{"compound": "siderite (FeCO3)", "space_group": "R-3c", "system": "on the lattice of MgCO3", "method": "DFT (LDA)", "calculated electronic band gap [eV]": 0.0}
{"compound": "MgCdTe2", "space_group": "I-42d", "method": "HSE06@PBE", "calculated electronic band gap [eV]": 2.3}
{"compound": "ordered GeS0.25Se0.75", "space_group": "Pm, No. 6", "system": "+1% biaxial strain in the (001) plane, other dimensions held", "experiment": "GeS0.25Se0.75 (alloy, Pnma): band gap 1.27 eV (nanostructure, diffuse reflectance)", "method": "GW (G0W0 from PBE)", "calculated electronic band gap [eV]": 1.3}
{"compound": "GeSiN2O", "space_group": "Cc, No. 9", "system": "+1% uniaxial strain along [010]", "method": "GLLB-SC", "calculated electronic band gap [eV]": 6.2}
{"compound": "ordered Ge2.5Si0.5N4", "space_group": "R-3m, No. 166", "system": "+2% biaxial strain in the (10-10) plane, other dimensions held", "method": "DFT-PBEsol", "calculated electronic band gap [eV]": 1.8}
{"compound": "rock-salt VN", "experiment": "band gap 0 eV (NaCl type, a metal, no gap)", "method": "HSEsol", "calculated electronic band gap [eV]": 0.0}
{"compound": "TeSe11", "space_group": "C2, No. 5", "system": "-1.2% biaxial strain in the (001) plane", "method": "HSE06@PBE", "calculated electronic band gap [eV]": 0.7}
{"compound": "HgGeBr6", "system": "freestanding sheet", "method": "DFT-r2SCAN", "calculated electronic band gap [eV]": 1.8}
{"compound": "α-MnTe", "system": "spins alternating (10-10) planes", "experiment": "MnTe (hexagonal, P63/mmc): optical gap 1.25 eV (300 K, optical absorption and reflection)", "method": "DFT-PBE", "calculated electronic band gap [eV]": 0.0}
{"compound": "Ga7As3Sb4", "space_group": "Cm, No. 8", "method": "DFT-HSE06", "calculated electronic band gap [eV]": 0.7}
{"compound": "RbNa3O2", "space_group": "P-3m1", "system": "on the lattice of RbAg3O2", "method": "PBE0", "calculated electronic band gap [eV]": 1.9}
{"compound": "AlB3N4", "space_group": "Pmm2, No. 25", "method": "DFT (LDA)", "calculated electronic band gap [eV]": 2.3}
{"compound": "Ta2S5", "space_group": "C2/m, No. 12", "system": "at 0.5 GPa", "method": "DFT-PBEsol", "calculated electronic band gap [eV]": 0.0}
{"compound": "GaAlAs2", "space_group": "P1", "method": "DFT-PBEsol", "calculated electronic band gap [eV]": 0.9}
{"compound": "Pb2SnTiO6", "space_group": "R3m, No. 160", "system": "-2% biaxial strain in the (0001) plane", "method": "GLLB-SC", "calculated electronic band gap [eV]": 4.3}
{"compound": "ordered Ge0.5Sn0.5O2", "space_group": "Cmmm, No. 65", "method": "DFT-PBEsol", "calculated electronic band gap [eV]": 0.6}